According to MACE-MPA-0 (machine-learned potential), Ta<sub>3</sub>NbMn<sub>2</sub>In<sub>2</sub> in I4/mmm has a Voigt–Reuss–Hill shear modulus of 35.66 GPa, a Young's modulus E in the Hill approximation of 97.64 GPa, a highest Γ-point phonon frequency of the simulation cell of 226.4 cm^-1, a ΔH<sub>mix</sub> relative to Nb<sub>2</sub>MnIn (P4/mmm) and Ta<sub>2</sub>MnIn (P4/mmm) of -1.680 meV atom⁻¹, a ν<sub>VRH</sub> of 0.369 and an isotropic aggregate V<sub>P</sub> of 3.796 km s⁻¹.
At the EAM (force field) level, Co<sub>3</sub>NiPt<sub>4</sub> in I4/mmm shows a Voigt–Reuss–Hill shear modulus of 63.68 GPa, a Young's modulus E in the Hill approximation of 174.9 GPa, a highest Γ-point phonon frequency of the simulation cell of 245.4 cm^-1, a ΔH<sub>mix</sub> relative to CoPt (P4/mmm) and NiPt (P4/mmm) of 0.707 meV atom⁻¹, a ν<sub>VRH</sub> of 0.373 and an isotropic aggregate V<sub>P</sub> of 4.373 km s⁻¹.
According to GGA-PBEsol, K<sub>2</sub>NH<sub>5</sub> in Cm has a Voigt–Reuss–Hill shear modulus of 5.30 GPa, a Young's modulus E in the Hill approximation of 13.98 GPa, a highest Γ-point phonon frequency of the simulation cell of 3124 cm^-1, a ν<sub>VRH</sub> of 0.318, an isotropic aggregate V<sub>P</sub> of 3.870 km s⁻¹ and a speed of sound (shear waves, polycrystal) of 1.998 km s⁻¹.
According to PET-OMat-S (machine-learned potential), Nb<sub>2</sub>Ru in P-3m1 has a Voigt–Reuss–Hill shear modulus of 83.18 GPa, a Young's modulus E in the Hill approximation of 220.5 GPa, an elastic modulus C<sub>11</sub> of 314.5 GPa, an elastic modulus C<sub>12</sub> of 153.1 GPa, an elastic modulus C<sub>13</sub> of 162.8 GPa and an elastic modulus C<sub>33</sub> of 309.5 GPa.
According to GGA-PBEsol, K<sub>2</sub>CdGeO<sub>4</sub> in I-4 has a Voigt–Reuss–Hill shear modulus of 15.06 GPa, a Young's modulus E in the Hill approximation of 41.08 GPa, an elastic modulus C<sub>11</sub> of 113.2 GPa, an elastic modulus C<sub>12</sub> of 33.38 GPa and an elastic modulus C<sub>13</sub> of 46.77 GPa.
At the HSE06 level, CsRbCdNiF<sub>6</sub> in F-43m (remark: not the ground state) shows a Voigt–Reuss–Hill shear modulus of 32.70 GPa, a Young's modulus E in the Hill approximation of 84.53 GPa, a largest local magnetic moment (spin contribution) of 1.808 Bohr magnetons, a ΔH<sub>mix</sub> relative to Rb<sub>2</sub>CdNiF<sub>6</sub> (Fm-3m) and Cs<sub>2</sub>CdNiF<sub>6</sub> (Fm-3m) of 2.542 meV atom⁻¹, a ν<sub>VRH</sub> of 0.292 and an isotropic aggregate V<sub>P</sub> of 4.613 km s⁻¹.
At the MACE-MPA-0 (machine-learned potential) level, Rb<sub>8</sub>Pt<sub>2</sub>AsP<sub>3</sub> in Cm shows a Voigt–Reuss–Hill shear modulus of 4.59 GPa, a Young's modulus E in the Hill approximation of 12.50 GPa, a highest Γ-point phonon frequency of the simulation cell of 360.9 cm^-1, a ΔH<sub>mix</sub> relative to Rb<sub>4</sub>PtAs<sub>2</sub> (R-3m) and Rb<sub>4</sub>PtP<sub>2</sub> (R-3m) of -0.692 meV atom⁻¹, a ν<sub>VRH</sub> of 0.362 and an isotropic aggregate V<sub>P</sub> of 2.392 km s⁻¹.
According to PET-OMat-S (machine-learned potential), CaLa2Zn in Immm has a Voigt–Reuss–Hill shear modulus of 15.18 GPa, a Young's modulus E in the Hill approximation of 38.24 GPa, a ν<sub>VRH</sub> of 0.260, an isotropic aggregate V<sub>P</sub> of 3.071 km s⁻¹, a speed of sound (shear waves, polycrystal) of 1.750 km s⁻¹ and a Debye characteristic temperature from elastic data of 182.2 K.
At the PET-OMat-S (machine-learned potential) level, ScTiNi in Pnma shows a Voigt–Reuss–Hill shear modulus of 37.17 GPa, a Young's modulus E in the Hill approximation of 99.26 GPa, a ν<sub>VRH</sub> of 0.335, an isotropic aggregate V<sub>P</sub> of 5.493 km s⁻¹, a speed of sound (shear waves, polycrystal) of 2.735 km s⁻¹ and a Debye characteristic temperature from elastic data of 356.2 K.
According to MACE-MPA-0 (machine-learned potential), Ga2MnWO8 in Cmmm has a Voigt–Reuss–Hill shear modulus of 84.98 GPa, a Young's modulus E in the Hill approximation of 217.4 GPa, a ν<sub>VRH</sub> of 0.279, an isotropic aggregate V<sub>P</sub> of 6.505 km s⁻¹, a speed of sound (shear waves, polycrystal) of 3.600 km s⁻¹ and a Debye characteristic temperature from elastic data of 542.1 K.
At the PET-OMat-S (machine-learned potential) level, MgHgS2 in Pna21 shows a Voigt–Reuss–Hill shear modulus of 17.63 GPa, a Young's modulus E in the Hill approximation of 47.58 GPa, a ν<sub>VRH</sub> of 0.349, an isotropic aggregate V<sub>P</sub> of 3.977 km s⁻¹, a speed of sound (shear waves, polycrystal) of 1.914 km s⁻¹ and a Debye characteristic temperature from elastic data of 219.3 K.
According to GGA-PBEsol, Cs<sub>2</sub>RhF<sub>4</sub>Cl<sub>2</sub> in I4/mmm has a Voigt–Reuss–Hill shear modulus of 5.93 GPa, a Young's modulus E in the Hill approximation of 15.07 GPa, an elastic modulus C<sub>11</sub> of 36.08 GPa, an elastic modulus C<sub>12</sub> of 8.83 GPa, an elastic modulus C<sub>13</sub> of 3.89 GPa and an elastic modulus C<sub>33</sub> of 10.86 GPa.
According to PET-OMat-S (machine-learned potential), MnFe<sub>4</sub>PtNi<sub>2</sub> in Cm has a Voigt–Reuss–Hill shear modulus of 52.38 GPa, a Young's modulus E in the Hill approximation of 142.3 GPa, a ν<sub>VRH</sub> of 0.358, an isotropic aggregate V<sub>P</sub> of 4.906 km s⁻¹, a speed of sound (shear waves, polycrystal) of 2.308 km s⁻¹ and a Debye characteristic temperature from elastic data of 333.5 K.
According to PET-OMat-S (machine-learned potential), Cs<sub>3</sub>RbKNaAs<sub>2</sub> in P3m1 has a Voigt–Reuss–Hill shear modulus of 4.49 GPa, a Young's modulus E in the Hill approximation of 11.70 GPa, a highest Γ-point phonon frequency of the simulation cell of 137.5 cm^-1, a ΔH<sub>mix</sub> relative to Rb<sub>4</sub>KNaAs<sub>2</sub> (P-6m2) and Cs<sub>4</sub>KNaAs<sub>2</sub> (P-6m2) of 2.928 meV atom⁻¹, a ν<sub>VRH</sub> of 0.302 and an isotropic aggregate V<sub>P</sub> of 2.182 km s⁻¹.
At the HSE06 level, K<sub>2</sub>PdH<sub>6</sub> in Fm-3m shows a Voigt–Reuss–Hill shear modulus of 9.14 GPa, a Young's modulus E in the Hill approximation of 23.04 GPa, an elastic modulus C<sub>11</sub> of 28.13 GPa, an elastic modulus C<sub>12</sub> of 10.01 GPa, an elastic modulus C<sub>44</sub> of 9.19 GPa and a ν<sub>VRH</sub> of 0.261.
At the EAM (force field) level, W5Mo7 in C2/m shows a Voigt–Reuss–Hill shear modulus of 136.5 GPa, a Young's modulus E in the Hill approximation of 354.9 GPa, a ν<sub>VRH</sub> of 0.300, an isotropic aggregate V<sub>P</sub> of 5.856 km s⁻¹, a speed of sound (shear waves, polycrystal) of 3.132 km s⁻¹ and a Debye characteristic temperature from elastic data of 414.9 K.
According to PET-OMat-S (machine-learned potential), Pt<sub>2</sub>Cu<sub>5</sub> in C2/c has a Voigt–Reuss–Hill shear modulus of 44.90 GPa, a Young's modulus E in the Hill approximation of 123.7 GPa, a ν<sub>VRH</sub> of 0.377, an isotropic aggregate V<sub>P</sub> of 4.205 km s⁻¹, a speed of sound (shear waves, polycrystal) of 1.868 km s⁻¹ and a Debye characteristic temperature from elastic data of 266.6 K.
At the r²SCAN level, HAlSeO<sub>5</sub> in C2/c shows a Voigt–Reuss–Hill shear modulus of 56.29 GPa, a Young's modulus E in the Hill approximation of 137.9 GPa, a ν<sub>VRH</sub> of 0.225, an isotropic aggregate V<sub>P</sub> of 6.540 km s⁻¹, a speed of sound (shear waves, polycrystal) of 3.894 km s⁻¹ and a Debye characteristic temperature from elastic data of 587.0 K.
According to EAM (force field), FePt<sub>2</sub>Ni<sub>2</sub> in R3m has a Voigt–Reuss–Hill shear modulus of 52.31 GPa, a Young's modulus E in the Hill approximation of 143.3 GPa, an elastic modulus C<sub>11</sub> of 282.0 GPa, an elastic modulus C<sub>12</sub> of 156.3 GPa, an elastic modulus C<sub>13</sub> of 125.9 GPa and an elastic modulus C<sub>33</sub> of 278.1 GPa.
According to SevenNet-l3i5 (machine-learned potential), monoclinic Bi2IrO6 in Pc has a Voigt–Reuss–Hill shear modulus of 44.29 GPa, a Young's modulus E in the Hill approximation of 109.3 GPa and a ν<sub>VRH</sub> of 0.233.
According to MACE-MPA-0 (machine-learned potential), YSi<sub>2</sub>TaO<sub>8</sub> in I-4m2 has a Voigt–Reuss–Hill shear modulus of 85.97 GPa, a Young's modulus E in the Hill approximation of 224.8 GPa, an elastic modulus C<sub>11</sub> of 352.9 GPa, an elastic modulus C<sub>12</sub> of 68.90 GPa, an elastic modulus C<sub>13</sub> of 122.8 GPa and an elastic modulus C<sub>33</sub> of 438.3 GPa.
At the SevenNet-0 (machine-learned potential) level, CoCuIn3 in P3m1 shows a Voigt–Reuss–Hill shear modulus of 19.69 GPa, a Young's modulus E in the Hill approximation of 55.17 GPa, an elastic modulus C<sub>11</sub> of 112.3 GPa, an elastic modulus C<sub>12</sub> of 83.33 GPa, an elastic modulus C<sub>13</sub> of 74.05 GPa and an elastic modulus C<sub>33</sub> of 149.8 GPa.
According to PET-MAD-S 1.6+D3(BJ) (machine-learned potential), monoclinic Mo2SSeTe2 in C2/m has a Voigt–Reuss–Hill shear modulus of 28.23 GPa, a Young's modulus E in the Hill approximation of 68.20 GPa and a ν<sub>VRH</sub> of 0.208.
At the PET-OMat-S+D3(BJ) (machine-learned potential) level, Al3GaSe4TeS in Pm shows a Voigt–Reuss–Hill shear modulus of 19.17 GPa, a Young's modulus E in the Hill approximation of 46.64 GPa, a highest Γ-point phonon frequency of the simulation cell of 466.9 cm^-1, a ΔH<sub>mix</sub> relative to Ga<sub>4</sub>Se<sub>4</sub>TeS (Pmm2) and Al<sub>4</sub>Se<sub>4</sub>TeS (Pmm2) of 0.670 meV atom⁻¹, a ν<sub>VRH</sub> of 0.217 and an isotropic aggregate V<sub>P</sub> of 3.720 km s⁻¹.
At the PET-MAD-S 1.6 (machine-learned potential) level, AuPd<sub>2</sub>InSn<sub>2</sub> in P-3m1 shows a Voigt–Reuss–Hill shear modulus of 9.24 GPa, a Young's modulus E in the Hill approximation of 26.69 GPa, an elastic modulus C<sub>11</sub> of 120.3 GPa, an elastic modulus C<sub>12</sub> of 78.36 GPa, an elastic modulus C<sub>13</sub> of 62.61 GPa and an elastic modulus C<sub>33</sub> of 90.93 GPa.
At the MACE-MPA-0 (machine-learned potential) level, Ti<sub>3</sub>Ta<sub>4</sub>NbC<sub>4</sub> in P3m1 shows a Voigt–Reuss–Hill shear modulus of 74.38 GPa, a Young's modulus E in the Hill approximation of 200.1 GPa, an elastic modulus C<sub>11</sub> of 399.6 GPa, an elastic modulus C<sub>12</sub> of 139.5 GPa, an elastic modulus C<sub>13</sub> of 121.5 GPa and an elastic modulus C<sub>33</sub> of 378.0 GPa.
Experimentally, Ta2AlC (211 MAX phase, P63/mmc) has a Young's modulus of 292 GPa. Experimentally, Ta2AlC (P63/mmc) has a shear modulus of 121 GPa (polycrystal, experiment). According to SevenNet-l3i5 (machine-learned potential), Ta2AlC in R3m has a Voigt–Reuss–Hill shear modulus of 64.08 GPa, a Young's modulus E in the Hill approximation of 171.6 GPa, an elastic modulus C<sub>11</sub> of 254.2 GPa, an elastic modulus C<sub>12</sub> of 131.6 GPa, an elastic modulus C<sub>13</sub> of 137.0 GPa and an elastic modulus C<sub>33</sub> of 281.3 GPa.
Measurements on ZnCu (Pm-3m) find a shear modulus of 36.9 GPa (298 K, Hill average of single-crystal elastic constants, ultrasonic) and a Poisson's ratio of 0.356 (298 K, adiabatic, Hill average of single-crystal elastic constants, ultrasonic). Measurements on ZnCu (bcc) find a Young's modulus of 98.067 GPa (polycrystal). At the SevenNet-0 (machine-learned potential) level, ZnCu in Fd-3m shows a Voigt–Reuss–Hill shear modulus of 16.04 GPa, a Young's modulus E in the Hill approximation of 45.82 GPa, an elastic modulus C<sub>11</sub> of 117.5 GPa, an elastic modulus C<sub>12</sub> of 100.1 GPa, an elastic modulus C<sub>44</sub> of 24.16 GPa and a ν<sub>VRH</sub> of 0.428.
At the PET-OMAD-S+D3(BJ) (machine-learned potential) level, InAl<sub>6</sub>Sb<sub>7</sub> in R3m shows a Voigt–Reuss–Hill shear modulus of 26.89 GPa, a Young's modulus E in the Hill approximation of 69.16 GPa, an elastic modulus C<sub>11</sub> of 95.12 GPa, an elastic modulus C<sub>12</sub> of 35.90 GPa, an elastic modulus C<sub>13</sub> of 29.88 GPa and an elastic modulus C<sub>33</sub> of 102.8 GPa.
According to MACE-MPA-0 (machine-learned potential), Zr<sub>3</sub>AuC in Cmcm has a Voigt–Reuss–Hill shear modulus of 55.18 GPa, a Young's modulus E in the Hill approximation of 146.2 GPa, a ν<sub>VRH</sub> of 0.325, an isotropic aggregate V<sub>P</sub> of 4.911 km s⁻¹, a speed of sound (shear waves, polycrystal) of 2.501 km s⁻¹ and a Debye characteristic temperature from elastic data of 317.4 K.
At the SevenNet-0 (machine-learned potential) level, Ba3Ta2O7 in I4/mmm shows a Voigt–Reuss–Hill shear modulus of 49.77 GPa, a Young's modulus E in the Hill approximation of 129.3 GPa, an elastic modulus C<sub>11</sub> of 212.8 GPa, an elastic modulus C<sub>12</sub> of 57.20 GPa, an elastic modulus C<sub>13</sub> of 66.77 GPa and an elastic modulus C<sub>33</sub> of 163.1 GPa.
According to PET-OMat-S (machine-learned potential), CoNiCu3Al5 in P4mm has a Voigt–Reuss–Hill shear modulus of 51.71 GPa, a Young's modulus E in the Hill approximation of 137.5 GPa, an elastic modulus C<sub>11</sub> of 162.7 GPa, an elastic modulus C<sub>12</sub> of 124.2 GPa, an elastic modulus C<sub>13</sub> of 119.8 GPa and an elastic modulus C<sub>33</sub> of 157.4 GPa.